Simulation summary

CoZrGe (Pnma); r2SCAN+DMFT at 600 K with a fixed double counting; resistivity's change with a tenth of the assumed scattering rate 73 %
Cu3Au-type Ir3Sc; Eliashberg theory (on r2SCAN's linear response, with PBEsol's spin-orbit correction); Sommerfeld coefficient γ in r2SCAN, with any correction for spin-orbit coupling 20.17 mJ/(mol K²); superconducting temperature by anisotropic Eliashberg theory in r2SCAN, with any correction for spin-orbit coupling 6.5 K; electron-phonon coupling λ 0.83; superconducting temperature by isotropic Eliashberg theory 6.8 K; spread of the superconducting gap over the Fermi surface in r2SCAN, with any correction for spin-orbit coupling 31 %; London penetration depth without defects in r2SCAN, with any correction for spin-orbit coupling 48 nm
YCBr (C2/m); optB86b-vdW; volume 21 Å³/atom
Ga2SrAs2 (P2/m); derived from AMSET without the carriers' screening of phonons (r2SCAN's bands fitted to HSE06's, with spin-orbit coupling), and from the phonons' Boltzmann equation (r2SCAN); peak figure of merit with electrons at 600 K for the lattice scaled from 300 K 0.279
GaPtNi2 (P4/mmm), (111) surface plane; r²SCAN; surface energy 1.6 J/m2
AgLaF4 (P4/mmm); HSEsol; theoretical band gap 4.7 eV
chalcopyrite ZnSiAs2 (I-42d); Boltzmann equation in r2SCAN+rVV10; share of the lattice thermal conductivity that is tunnelling between modes at 300 K by the Boltzmann equation in r2SCAN 0.71 %; ratio of the best direction's lattice thermal conductivity to the worst's at 300 K by the Boltzmann equation in r2SCAN 1.11; lattice thermal conductivity in its worst direction at 300 K by the Boltzmann equation in r2SCAN 21.22 W/(m K); mean width of the phonons, as a share of their frequency, at 300 K by the Boltzmann equation in r2SCAN 0.44 %; mean lattice thermal conductivity at 300 K by the Boltzmann equation in r2SCAN 22.81 W/(m K); vs experimental value: thermal conductivity 14 W/(m K) (300 K)
rubidium hexafluororuthenate(V) (R-3m); HSE06; theoretical band gap 3.9 eV
SnZnAsP (I212121); DD-RSH-CAM with spin-orbit coupling; theoretical excess of the least direct gap over the band gap by DD-RSH-CAM 0.00 eV
NiNb4Si (P4/mcc), (110) surface plane, nonmagnetic calculation; r²SCAN; surface energy 2.7 J/m2
TaLi5O5 (C2/m); r2SCANh; theoretical least direct gap 5.33 eV; density 4.65 g/cm³; energy above competing phases 4 meV/atom
W7Ta (P4/mmm); r²SCAN; density 18.90 g/cm³; energy above competing phases 2 meV/atom; cohesive energy 8.02 eV/atom; states at Fermi level 0.31 per eV per atom
SrBON (R-3c); r²SCAN; volume 13 Å³/atom; vs experimental value: SrBON (P21/c): volume 12.76 Å³/atom (diffraction)
ScCrO3 (R3c); r2SCAN+U; formation energy -3.1 eV/atom
RuEuB4 (Pbam), (211) surface plane; r²SCAN; surface energy 2.1 J/m2
Ru3GdB2 (P6/mmm), (20-21) surface plane; r²SCAN; surface energy 2.2 J/m2
InY3S6 (R3); r²SCAN; formation energy -2.0 eV/atom
ordered Mg0.2Cd0.8Te (I-4m2); r2SCAN+rVV10; lattice thermal conductivity in its best direction at 300 K by the Boltzmann equation in r2SCAN 3.77 W/(m K)
OsRu8 (I4/mmm); r²SCAN; bulk modulus 343 GPa
Pt5HgP (P4/mmm); r²SCAN; density 17.99 g/cm³; energy above competing phases -4 meV/atom; cohesive energy 4.84 eV/atom; states at Fermi level 0.39 per eV per atom
BiPtSb (P213), (201) surface plane; r²SCAN; surface energy 0.8 J/m2
IrMg6 (Cmcm); Eliashberg theory (on r2SCAN's linear response, with PBEsol's spin-orbit correction); Sommerfeld coefficient γ in r2SCAN, with any correction for spin-orbit coupling 9.83 mJ/(mol K²); superconducting temperature by anisotropic Eliashberg theory in r2SCAN, with any correction for spin-orbit coupling 0.0 K; electron-phonon coupling λ 0.33; superconducting temperature by isotropic Eliashberg theory 0.0 K; product of λ and the phonons' mean square energy in r2SCAN, with any correction for spin-orbit coupling 136 meV²; logarithmic mean energy of the phonons that couple in r2SCAN, with any correction for spin-orbit coupling 14.8 meV
YNiC (P42/mmc), (102) surface, no spin; r²SCAN; work function 3.6 eV
InPtGe (F-43m), (331) surface plane; r2SCAN+rVV10; surface energy 1.1 J/m2
VHfO4 (P2/c); r2SCAN+U with independent particles and r2SCAN+U's gap, where absorption reaches 1 per μm (remark: by direct transitions alone, 1.02 eV above the indirect gap); photon energy at which absorption reaches 1 per μm 2.21 eV
Ti3CO3 (P21/m); r²SCAN; shear modulus 113 GPa; Young's modulus 277 GPa
RhAs2O6 (P42/mnm); r²SCAN; volume 10 Å³/atom
CdS (P63mc), temperature: 300, mass of: Cd, mass: 200.6; Boltzmann equation in the hybrid HSE06, with Cd's mass set to 200.6; share of the lattice thermal conductivity that is tunnelling between modes at 300 K by the Boltzmann equation in HSE06, with one element's mass changed 3.51 %; share of the heat-carrying phonons' scattering that is by four-phonon collisions at 300 K by the Boltzmann equation in HSE06, with one element's mass changed 22.3 %; free path beyond which half of the heat is carried at 300 K by the Boltzmann equation in HSE06, with one element's mass changed 213.1 nm; lattice thermal conductivity along a at 300 K by the Boltzmann equation in HSE06, with one element's mass changed 9.17 W/(m K); lattice thermal conductivity along b at 300 K by the Boltzmann equation in HSE06, with one element's mass changed 9.17 W/(m K); lattice thermal conductivity along c at 300 K by the Boltzmann equation in HSE06, with one element's mass changed 8.43 W/(m K)
FeMoO4 (P-1); r²SCAN; largest atomic moment 3.45 μB; magnetisation 0.58 T; lead of parallel spins over the best other order 5 meV per magnetic atom
TaTe4I (P-1); r²SCAN; theoretical Kane energy of the transition across the least direct gap 0.14 eV
AgSbTe (C2/m), (100) surface plane; r²SCAN; work function 4.5 eV
Ga9Rh2Sc3 (Immm); a learned potential, at 300 K with vibrations, on a structure that the potential relaxed and DFT didn't; volume at 300 K with vibrations by a learned potential 16.55 Å³ per atom